Computed values

GaAl3N4 (space group C2/m, no. 12) was studied in SevenNet-l3i5 (machine-learned potential), where its volume equals 9 Å³ per atom. Within GGA-PBEsol, Al4GeSb2Se (space group I-42m) is found to have an elastic constant C13 of 41.98 GPa, an elastic constant C33 of 83.50 GPa, an elastic constant C44 of 37.52 GPa, a Poisson's ratio (Hill average) of 0.275, a longitudinal speed of sound in a polycrystal of 4.904 km/s and a transverse speed of sound in a polycrystal of 2.730 km/s. CaRhF6 (space group R-3m, no. 166) was studied in TM, where its density of states within about 0.2 eV of the Fermi level equals 0.592 states/eV per atom, its spin polarisation near the Fermi level equals -99.51 % and its largest spin moment on one atom equals 0.637 μB. YLuH2O2S2 (space group Pm, no. 6) (-1.2% biaxial strain in the (001) plane) was studied in HSE06 hybrid DFT, where its computed smallest direct gap equals 4.247 eV, its hole mass (harmonic mean over directions) equals 0.886 m_e and its median energy of the optical transitions equals 8.068 eV. Within r2SCAN meta-GGA, Rh4NiCu5 (space group P3m1, no. 156) is found to have a volume of 13 Å³ per atom. TiGeO4 (space group I-4, no. 82) was studied in HSE06 hybrid DFT, where its density equals 2.377 g/cm³, its mean distance to the nearest neighbour equals 1.741 Å, its lattice constant a equals 5.644 Å, its lattice constant c equals 8.095 Å and its mean distance from the Ti site to its 4 nearest neighbours equals 1.793 Å. AuAlGeSe4 (space group I-4, no. 82) was studied in MACE-MPA-0 (machine-learned potential), where its elastic constant C44 equals 19.92 GPa, its Poisson's ratio (Hill average) equals 0.305, its longitudinal speed of sound in a polycrystal equals 3.108 km/s, its transverse speed of sound in a polycrystal equals 1.646 km/s and its elastic Debye temperature equals 185.7 K. CoMoIrRh (space group Pmmm) was studied in HSE06 hybrid DFT, where its computed band gap equals 0.0 eV. CaTlO6I (space group P312, no. 149) was studied in HSE06 hybrid DFT, where its computed band gap equals 3.4 eV. ZrAgSn (space group P-62m) was studied in GGA-PBEsol, where its formation energy equals -0.3 eV per atom. Within SevenNet-l3i5 (machine-learned potential), HfTiRhCu3 (space group P4mm) is found to have a volume of 15 Å³ per atom. Within PET-MAD-S 1.6 (machine-learned potential), Ti3Ru (space group Pm-3n, no. 223) (remark: doubtful: the cell is unstable against strain in DFT) is found to have a bulk modulus of 140 GPa. Within r2SCAN+D3(BJ), C6H4Br2O2S (space group Pc, no. 7) is found to have a computed smallest direct gap of 3.329 eV. SrGe2Sb2 (space group R-3m, no. 166) was studied in GGA-PBEsol, where its formation energy equals -0.3 eV per atom. Within DFT-LDA, RbKAuBr4 (space group Pmmm, no. 47) is found to have a volume of 32 Å³ per atom. ScTiNi4Al2 (space group P-6m2, no. 187) was studied in HSE06 hybrid DFT (remark: without LO-TO splitting), where its highest zone-center phonon frequency equals 367 cm⁻¹. Within MACE-MPA-0 (machine-learned potential), Pt2Ni3B2 (space group C2/m, no. 12) is found to have a volume of 11 Å³ per atom. CFN (space group I4mm, no. 107) (at 4 GPa) was studied in HSE06+D3, where its volume equals 13 Å³ per atom. Within PET-MAD-S 1.6+D3(BJ) (machine-learned potential), C4H15B11Br6Pb (space group P-1, no. 2) is found to have a formation energy of -0.3 eV per atom. Within PBEsol+SOC, LaFeO3 (lanthanum ferrite) (space group Imma, no. 74) is found to have a net magnetic moment of 0.0 μB per atom. In the lab, LaFeO3 (orthorhombic perovskite, Pnma) shows a saturation moment per atom of 0.0088 μB (single crystal, in a saturating field, weak ferromagnetic moment of canted antiferromagnet). Within MACE-MPA-0 (machine-learned potential), Cr5Te4 (space group I4/m, no. 87) is found to have a volume of 20 Å³ per atom. Within HSE06 hybrid DFT, cubic potassium hexabromotellurate (-3% uniaxial strain along [001], other dimensions held) is found to have a computed band gap of 2.5 eV. Experimentally, unstrained K2TeBr6 (P21/c) has an optical gap of 2.17 eV (optical). BaLaNiSbO6 (space group Cm) (at 8 GPa) was studied in PBE0-1/3, where its largest spin moment on one atom equals 1.763 μB. Within GGA-PBEsol, Cs2PoI6 (space group Fm-3m, no. 225) (remark: without LO-TO splitting) is found to have a highest zone-center phonon frequency of 141 cm⁻¹. Within GGA-PBEsol, CeAu2Ga2 (space group I4/mmm, no. 139) (remark: doubtful) is found to have a net magnetic moment of 0.2 μB per atom. orthorhombic MnCoSi (space group Pnma) was studied in TM, where its net magnetic moment equals 1.2 μB per atom. Within HSE12s, LaCu3Al2 (space group P6/mmm, no. 191) (on the lattice of LaAg3Al2) is found to have a density of states within about 0.2 eV of the Fermi level of 0.587 states/eV per atom. Within MACE-MPA-0 (machine-learned potential), UTi2O6 (space group C2/m, no. 12) is found to have a volume of 13 Å³ per atom. Experiment gives UTi2O6 (C2/m) a volume of 12.45 Å³/atom (diffraction). MoSe2 (molybdenum diselenide) (space group P-3m1, no. 164) was studied in r2SCAN-L, where its density of states within about 0.2 eV of the Fermi level equals 0.442 states/eV per atom and its mean Fermi velocity equals 3.394 10⁵ m/s. SeOI2 (space group P21/m, no. 11) (on the lattice of SOI2) was studied in DFT-LDA, where its hole mass (harmonic mean over directions) equals 1.440 m_e. La5ZnPb3 (space group P63/mcm) (+1.6% biaxial strain in the (0001) plane) was studied in HSE06 hybrid DFT, where its computed band gap equals 0.0 eV. Ag4TeS5 (space group I4/m) (at 5 GPa) was studied in CHGNet 0.3.0 (machine-learned potential), where its volume equals 19 Å³ per atom.